Within r²SCAN+rVV10, ZnGaAlTe4 in I-4 is found to have a cell volume per atom of 30.1 Å³/atom. Within r²SCAN+U, Co2O(SO4) in I4_1/amd is found to have a cell volume per atom of 11.3 Å³/atom. Within DFT (r2SCAN), Fe2CoAl2 in I4/mmm is found to have a cell volume per atom of 12.1 Å³/atom. Within rev-vdW-DF2, Te2Br6 in C2/m is found to have a cell volume per atom of 35.7 Å³/atom. Sr2IBrF2 in P4mm was studied in r²SCAN+rVV10, where its cell volume per atom equals 23.8 Å³/atom. Ba2TaMoO6 in P6_3/mmc (treated as non-magnetic) was studied in DFT (r2SCAN), where its cell volume per atom equals 13.8 Å³/atom. CaZnOS in R3m was studied in r²SCANh, where its cell volume per atom equals 17.4 Å³/atom. lithium manganese orthosilicate in P1 was studied in r²SCAN+U, where its cell volume per atom equals 10.6 Å³/atom. As measured, Li2MnSiO4 (Pmn21) has a volume of 10.52 Å³/atom (295 K, diffraction). Within r²SCAN+rVV10, PdPt2Cl6 in P2_1/c is found to have a cell volume per atom of 21.9 Å³/atom. γ′-U2Mo was studied in DFT (PBE), where its cell volume per atom equals 19.0 Å³/atom. Ca3MoP3 in R-3 was studied in DFT (r2SCAN), where its cell volume per atom equals 25.5 Å³/atom. Within r²SCAN+U, rubidium tetrafluoroferrate(III) in Pbcn is found to have a cell volume per atom of 15.4 Å³/atom. As measured, RbFeF4 (Pbcm) has a volume of 15.10 Å³/atom (diffraction). Within hybrid DFT (HSE06), Na6TaNbSe8 in P-4 is found to have a cell volume per atom of 26.4 Å³/atom. Within DFT (r2SCAN), silver(II) sulfate in C2/c is found to have a cell volume per atom of 13.5 Å³/atom. Within DFT (PBE), BaPt2 in P6/mmm is found to have a cell volume per atom of 26.4 Å³/atom. Li2Cr3WO8 in Cc was studied in r²SCAN+U, where its cell volume per atom equals 10.0 Å³/atom. KNiCoS2 in I-4m2 was studied in DFT (r2SCAN), where its cell volume per atom equals 18.4 Å³/atom. Na2AgSn2 in I41/a was studied in DFT (r2SCAN), where its cell volume per atom equals 23.8 Å³/atom. Within r²SCAN+rVV10, half-Heusler UPtSn is found to have a cell volume per atom of 24.4 Å³/atom. Measurements on UPtSn (F-43m) find a volume of 24.14 Å³/atom (diffraction). Cs4Zn2TeS3 in Pmc21 was studied in HSEsol, where its cell volume per atom equals 33.5 Å³/atom. Within r²SCAN+rVV10, HoSeF in Pnma is found to have a cell volume per atom of 20.7 Å³/atom. Within r²SCAN+rVV10, Cs4Rb2Br3Cl3 in I4/mmm is found to have a cell volume per atom of 34.9 Å³/atom. Nb3N2 in R-3c was studied in DFT (r2SCAN), where its cell volume per atom equals 12.4 Å³/atom. huntite-type dysprosium aluminium borate was studied in DFT (PBE), where its cell volume per atom equals 9.2 Å³/atom. In experiments on it, the volume is 9.02 Å³/atom (100 K, diffraction).